Crystal  Symmetry  System  Functional  Remark  Result  experimental value
Y3Ru2Al  P4/mmm  -  HSE06  -  softest optical mode frequency at q = 0 (negative if unstable) 80.07 cm^-1  -
Sc5Co4Sb  P4/mmm  -  PBEsol  -  volume 16.2 Å^3/atom  -
ordered Hf0.5Zr0.5O2  Cmmm  -  HSE06  -  volume 12.6 Å^3/atom  -
Be2Zn2STe3  R3m  -  revM11  -  theoretical smallest direct gap 6.839 eV  -
C10F22  P-1  -  r2SCAN+D3(BJ)  -  bulk elastic modulus 11 GPa  -
In2CuSn  Fm-3m  at 4 GPa  optB88-vdW  -  volume 22.1 Å^3/atom  -
BaAl2ZrO6  P2_1/c  at 5 GPa  vdW-DF-C09  doubtful  conduction-band effective mass 0.85 m_e  -
Si2CGe  Cmm2  -  AM05  -  theoretical E_gap 0.00 eV  -
Mg2AlO4  I4/mmm  -  r²SCAN  -  E_f -2.53 eV per atom  -
LaHO2  P2_1/m  on the lattice of TbHO2  HSE06+BSE  doubtful  lowest direct exciton binding energy 0.686 eV; refractive index at 589 nm including excitonic effects 2.102  -
zinc diphosphide  Pna2_1  -  HSE06  -  volume 19.9 Å^3/atom  ZnP2 (P41212): volume 19.99 Å³/atom (diffraction)
molybdenum digermanide  P6_222  +1.5% biaxial strain in the (0001) plane  PBEsol  -  volume 15.1 Å^3/atom  unstrained MoGe2 (Pnma): volume 15.65 Å³/atom (diffraction)